Crystal	Symmetry	System	Functional	Remark	Net moment [μB/atom]	experimental value
Cu3Au-type VPt3	-	-	WC	-	0.31	saturation moment per atom 0.025 μB (4.2 K, high-field magnetization to 150 kOe)
Sr2RuAlO6	Fm-3m	+1% biaxial strain in the (001) plane	BEEF-vdW	not the ground state	0.30	-
Sr2IrO4 (distrontium iridium tetroxide)	P4/mmm	-	HSE06	-	0.00	Sr2IrO4 (I41/acd): saturation moment per atom 0.02 μB (weak ferromagnetic moment from spin canting, approximate)
SrVNiAs2	I-4m2	-	rMS-RPBEl	-	0.23	-
Fe4Ni2AlGa	P-4m2	-	r2SCAN-L	-	1.23	-
MnFe5CoGe	P2/m	+3% biaxial strain in the (100) plane, other dimensions held	r2SCAN	-	2.28	-
VW3N5	Cm	on the lattice of Nb3VN5	LDA	-	0.14	-
Fe2Pd3Pt2Ni	Pmm2	-	r2SCAN	-	1.03	-
RuCo2GeSi2	Amm2	+2% uniaxial strain along [001]	HSE06	-	0.33	-
MnFe8Pt2Pd	Amm2	+6.75% shear strain between [001] and [010]	EV93	not the ground state	2.26	-
CsNiRhCl6	P-31m	+3% shear strain between [11-20] and [1-100]	PBEsol	doubtful	0.22	-
V3Nb3Ge2Si	P-62m	spins ferromagnetic	PBEsol	-	0.30	-